Crystal & Space group & System & expt. & Functional & Remark & Result \\
\hline
Mg$_4$B$_6$O$_{13}$ & I$\bar{4}$3m, No. 217 & - & - & r2SCAN meta-GGA & - & electron band mass 0.63 m_0 \\
NaNdSe$_2$ & R$\bar{3}$m, No. 166 & - & - & r2SCAN+rVV10 & 4f moments left out & net magnetic moment μ 0.00 μ_B/atom \\
Ta$_4$C$_3$Sb$_2$ & P$\bar{3}$m1, No. 164 & - & - & r2SCAN meta-GGA & - & net magnetic moment μ 0.00 μ_B/atom \\
(10$\bar{1}$0)-oriented ordered Mg$_{0.125}$Zn$_{0.875}$O surface & P3m1, No. 156 & - & - & r2SCAN meta-GGA & - & surface energy γ 1.14 J/m2 \\
(110)-oriented Cs$_2$NbI$_4$F$_2$ surface & I4/mmm, No. 139 & - & - & r2SCAN+rVV10 & perhaps lowered by a distortion & surface energy γ 0.19 J/m2 \\
(010)-oriented Tc$_3$Co surface & Pmm2, No. 25 & - & - & RPBE & on the Tc7Co side of (010), next to Co and Tc & DFT-RPBE energy of side-by-side N$_2$ dissociation products -1.82 eV \\
CaY2Al6 & I41/amd & compare: mixture & - & RPBE against the same mixture relaxed again & - & energy above the competing-phase mixture (RPBE) 11 meV atom⁻¹ \\
NaHoSnGeTe$_4$ & P2/m, No. 10 & - & - & r2SCAN+rVV10 & 4f levels left out & theoretical energy gap 0.88 eV \\
Ag$_2$BeSiSe$_4$ & Pc, No. 7 & carriers: holes & - & HSE06 with spin-orbit coupling where it matters, averaged at 300 K, over all directions & - & average hole effective mass (HSE06) 0.64 m_0 \\
LiMgVO$_4$ & Cmcm, No. 63 & - & volume 10.80 Å³/atom (293 K, diffraction) & r2SCAN+rVV10 & - & mean atomic volume 10.6 Å3/atom \\
Ho$_5$Zr$_3$Ir$_2$Al$_2$ & F$\bar{4}$3m, No. 216 & - & - & r2SCAN meta-GGA & - & crystal density 9.10 g/cm3; energy relative to competing phases 128 meV atom⁻¹; density of states at the Fermi energy 0.52 per eV per atom \\
Hf$_3$GeB$_4$ & P$\bar{6}$m2, No. 187 & - & - & DFT (PBEsol) & - & crystal density 11.36 g/cm3; energy relative to competing phases 36 meV atom⁻¹; density of states at the Fermi energy 0.19 per eV per atom \\